## VScGe [No. 139]
r²SCAN results
volume per atom: 17.0 Å³/atom

## LiMnO2 (lithium manganese(III) oxide) [No. 14]
PBEsol results
volume per atom: 8.7 Å³/atom
experiment: LiMnO2 (Pmmn): volume = 9.23 Å³/atom (diffraction)

## Pt2IrCeSi2 [No. 65]
PBE results
net magnetic moment μ: 0.17 Bohr magnetons per atom

## BaB3O5Cl [No. 113]
r²SCAN results
volume per atom: 13.9 Å³/atom